Computed values

ZrSnO4 [I-4m2, No. 119] | HSE06 | atomic volume 14.0 Å³ per atom
Hf2Zr4PtAu3Ni2Al6 [Cm, No. 8] | r2SCAN | atomic volume 17.4 Å³ per atom
InGa3Al6As6Sb4 [C2, No. 5] | r2SCAN | atomic volume 25.9 Å³ per atom
GeSi2 [P2_1/m, No. 11] | r2SCAN | atomic volume 20.9 Å³ per atom
SrMn2Si2 [Fmmm, No. 69] | PBEsol | atomic volume 17.0 Å³ per atom
Rb6TaNbSe6Te2 [Cm, No. 8] | PBEsol | atomic volume 36.5 Å³ per atom
Au5Zn2 [C2/c] | SevenNet-0 (machine-learned potential) | atomic volume 17.3 Å³ per atom
Ti2Ge [P-62m, No. 189] | r2SCAN | atomic volume 16.3 Å³ per atom
In2Ag12AlGa [I4/mmm, No. 139] | rVV10 | atomic volume 18.6 Å³ per atom
Ge3Cl8 [P2_1/c, No. 14] | r2SCAN+rVV10 | atomic volume 24.3 Å³ per atom
MgCu2SiTe4 [Pmn2_1, No. 31] | r2SCAN | atomic volume 27.8 Å³ per atom
Cd2SPo [I-42d] | PBEsol | atomic volume 30.4 Å³ per atom
La2AgAu [Pmn21] | SevenNet-l3i5 (machine-learned potential) | atomic volume 28.6 Å³ per atom
silver aluminum diselenide [R-3m, No. 166] | r2SCAN-L | atomic volume 23.3 Å³ per atom [observed: AgAlSe2 (I-42d): volume 23.83 Å³/atom (diffraction)]
BaCa3Zr2Ti2O12 [R3m, No. 160] | r2SCAN | atomic volume 13.1 Å³ per atom
Nb12CuPb3 [Fm-3, No. 202] | rVV10 | atomic volume 19.2 Å³ per atom